| formula | space group | case | observed | theory | remark | result |
|---|---|---|---|---|---|---|
| Bi₂TeSe | #156 | -1.5% uniaxial strain along [1-100] | - | PBE+D3(BJ) | - | lattice parameter a 4.280 Å; length of lattice vector c 23.29 Å; crystal density 8.347 g/cm^3; mean distance to the closest neighbouring atom 3.007 Å; minimum distance from Bi to its nearest neighbors 2.888 Å; maximum first-shell bond length around bismuth 3.367 Å |
| Pb₂CO₃Br₂ | #127 | at 2.5 GPa | - | r2SCAN | - | harmonic average of the effective mass of holes over crystal directions 0.780 m_e |
| InGaS₂ | #164 | +1.5% biaxial strain in the (0001) plane | - | GW (G₀W₀@PBE) | - | calculated band gap Eg 1.57 eV |
| La₂BiAlO₆ | #12 | - | - | MACE-MPA-0 (machine-learned potential) | - | atomic volume 14.0 Å³/atom |
| Ba₄SrV₅O₁₄ | #164 | - | - | PBE+U | - | atomic volume 14.9 Å³/atom |
| RhCu | #187 | +2% biaxial strain in the (0001) plane, other dimensions held | - | PBEsol | - | net spin moment 0.16 Bohr magnetons per atom |
| wurtzite cadmium(II) telluride | - | +1% biaxial strain in the (0001) plane | unstrained CdTe (zincblende, F-43m): electron mass 0.1 m_e | r2SCAN+rVV10 | - | electron effective mass m* 0.08 m_e |
| silicon dioxide (SiO₂) | #46 | - | SiO2 (P3121): volume 12.58 Å³/atom (diffraction) | Vashishta (force field) | - | atomic volume 17.1 Å³/atom |
| HfZr3O8 | I-42m | at 12 GPa | - | r2SCAN | - | atomic volume 10.6 Å³/atom |
| InSc₃O₆ | #8 | +3.6% biaxial strain in the (010) plane | - | PBE | - | calculated smallest valence-to-conduction band gap at the same k-point 3.263 eV |
| Mg3SeTe2 | P-6m2 | - | - | PBEsol | without LO-TO splitting | top zone-centre optical mode 319 cm^-1 |
| RuNi | #166 | - | - | r2SCAN | - | lattice parameter a 2.601 Å; length of lattice vector c 12.50 Å; crystal density 10.87 g/cm^3; mean distance to the closest neighbouring atom 2.568 Å; minimum distance from Ru to its nearest neighbors 2.568 Å; maximum first-shell bond length around ruthenium 2.601 Å |